tetragonal Cs2BaO2 [No. 122] | HSE | computed Eg^dir 3.09 eV | density 5.26 g/cc | energy relative to competing phases 65 meV/atom
Zn3WO6 [R3] | HSE | computed Eg^dir 4.24 eV | density 7.27 g/cc | energy relative to competing phases 64 meV/atom
monoclinic Na2CO3 | HSE | computed Eg^dir 6.06 eV
hexagonal NaAlH4 [No. 174] | HSE | computed Eg^dir 4.58 eV
triclinic Hg2InSe3I [No. 1] | r2SCAN+rVV10 | computed Eg^dir 0.84 eV
InS [C2/m] | HSE | computed Eg^dir 2.14 eV; vs experiment: InS (orthorhombic, Pnnm): smallest direct gap = 2.58 eV (single crystal, 10 K, optical absorption)
monoclinic LiPSe2 [No. 9] | HSE | computed Eg^dir 1.75 eV | density 3.73 g/cc
LiZnP [P63mc] | HSE | computed Eg^dir 2.06 eV
rhombohedral Li4CdP2 [No. 160] | HSE | computed Eg^dir 1.84 eV
rhombohedral Li3LaS2I2 [No. 166] | r2SCAN+rVV10 | computed Eg^dir 3.11 eV
ScGaP2 [R3m] | HSE | computed Eg^dir 1.65 eV
rhombohedral Tl6Si2O7 [No. 148] | HSE | computed Eg^dir 3.17 eV
La6UO12 [R-3] | HSE | computed Eg^dir 3.76 eV
cubic Ba2YTaO6 [No. 225] | HSE | computed Eg^dir 4.98 eV; vs experiment: band gap = 4.6 eV (powder, diffuse reflectance)
Tl6TeS2 [P31m] | HSE | computed Eg^dir 1.44 eV | computed band gap in the presence of spin-orbit coupling 1.07 eV
orthorhombic BaGa2O4 [No. 40] | HSE | computed Eg^dir 4.81 eV